Simulation summary

* ScAgS2 (space group R3m): PBE formation energy from the elements -1.2 eV per atom
* AlB2-type yttrium diboride (space group P6/mmm): rev-vdW-DF2 formation energy from the elements -0.6 eV per atom
* SbNbO4 (space group Pnna): TPSS (remark: doubtful: it includes the strain energy of another functional's geometry) formation energy from the elements -2.2 eV per atom
* Al5P3As2 (space group R3m): LDA (remark: doubtful: it includes the strain energy of another functional's geometry) formation energy from the elements -0.5 eV per atom
* hafnium titanate (space group Pc): PBE formation energy from the elements -3.3 eV per atom; vs experimental value: HfTiO4 (orthorhombic alpha-PbO2 type, disordered, Pbcn): formation enthalpy -2034 kJ/mol (powder, 298 K, oxide-melt solution calorimetry with tabulated oxide enthalpies)
* TiPdRuSi6 (space group P3m1): MACE-MPA-0 (machine-learned potential) formation energy from the elements -0.3 eV per atom
* Sn4MgO5 (space group P6_3mc): SevenNet-l3i5 (machine-learned potential) (remark: doubtful: it relaxed to a cell whose proportions differ from the given one's by over 8%) formation energy from the elements -1.3 eV per atom
* PbScLa (space group I4/mmm): PBE formation energy from the elements -0.5 eV per atom
* Hf3Ti5Si8 (space group Pm): PBE formation energy from the elements -0.8 eV per atom
* SiGa (space group I-4m2): PBEsol formation energy from the elements 0.2 eV per atom
* CuTi (space group R-3m): revPBE (remark: doubtful: it includes the strain energy of another functional's geometry) formation energy from the elements 0.1 eV per atom; vs experimental value: CuTi (P4/nmm): formation enthalpy -22.25 kJ/mol (calorimetry)
* Hf2GeSi3 (space group C2): PBE (remark: doubtful: it includes the strain energy of another functional's geometry) formation energy from the elements -0.5 eV per atom
* NiPt2CoSi4 (space group Pm): LDA (remark: doubtful: it includes the strain energy of another functional's geometry) formation energy from the elements -0.7 eV per atom
* TiHf2O6 (space group P-3m1): PBE formation energy from the elements -3.2 eV per atom
* Nb2AlScO8 (space group Cm): PBE formation energy from the elements -3.0 eV per atom
* GaScO3 (space group C2/m): SCAN (remark: doubtful: it includes the strain energy of another functional's geometry) formation energy from the elements -3.0 eV per atom